Calculations on SrGa<sub>2</sub>Si<sub>2</sub>O<sub>8</sub> (Pnma) with r2SCAN yield a modulus of rigidity (G) of 35 GPa and an elastic modulus of 91 GPa.
With r2SCAN, we obtain for Ca<sub>2</sub>YNbO<sub>6</sub> (P2<sub>1</sub>/c) a modulus of rigidity (G) of 81 GPa and an elastic modulus of 206 GPa.
With r2SCAN, we obtain for Nb<sub>5</sub>Se<sub>4</sub> (I4/m) a modulus of rigidity (G) of 54 GPa and an elastic modulus of 141 GPa.
Calculations on strontium arsenate (R-3m) with r2SCAN yield a modulus of rigidity (G) of 44 GPa and an elastic modulus of 115 GPa.
With r2SCAN, we obtain for Ag<sub>2</sub>InGaSe<sub>4</sub> (I-4) a modulus of rigidity (G) of 15 GPa and an elastic modulus of 42 GPa.
When V (Im-3m) is measured, the shear modulus is 46.7 GPa (A2) and the Young's modulus is 127.6 GPa (A2). With r2SCAN, we obtain for bcc vanadium a modulus of rigidity (G) of 30 GPa and an elastic modulus of 86 GPa.
Calculations on YRh<sub>6</sub>Si<sub>4</sub> (P-6m2) with r2SCAN yield a modulus of rigidity (G) of 98 GPa and an elastic modulus of 257 GPa.
When EuTiO3 (Pm-3m) is measured, the Young's modulus is 280 GPa (from the resonant ultrasound elastic moduli of Li et al.). With r2SCAN, we obtain for europium titanate (Pm-3m) a modulus of rigidity (G) of 114 GPa and an elastic modulus of 287 GPa.